{"formula": "gamma-CuBr", "xc": "DFT (PBEsol)", "electron band mass [mₑ]": 0.11, "observed": "electron mass 0.28 m_e (from exciton shifts and reduced mass 0.23, exciton band shift ratio)"}
{"formula": "B1 SrS", "xc": "TASK", "electron band mass [mₑ]": 0.42}
{"formula": "MgCdSe2", "sg": "P3m1, no. 156", "xc": "MS2", "electron band mass [mₑ]": 0.16}
{"formula": "rock-salt CaS", "case": "under uniaxial strain of -2% in the [001] direction", "xc": "PBEsol+D3", "remark": "doubtful", "electron band mass [mₑ]": 0.37}
{"formula": "zinc-blende CuCl", "sg": "F-43m", "xc": "DFT (r2SCAN)", "electron band mass [mₑ]": 0.27, "observed": "electron mass 0.5 m_e (quoted handbook value)"}
{"formula": "3C-SiC", "xc": "TPSS", "remark": "doubtful: the result may have an error that comes from the set-up or the analysis", "electron band mass [mₑ]": 0.29, "observed": "electron mass 0.32 m_e (3C, conductivity)"}
{"formula": "ZnTe", "sg": "F-43m", "xc": "PBE+D3", "electron band mass [mₑ]": 0.09, "observed": "electron mass 0.13 m_e"}
{"formula": "YScInN3", "sg": "P3m1", "xc": "LAK", "electron band mass [mₑ]": 0.51}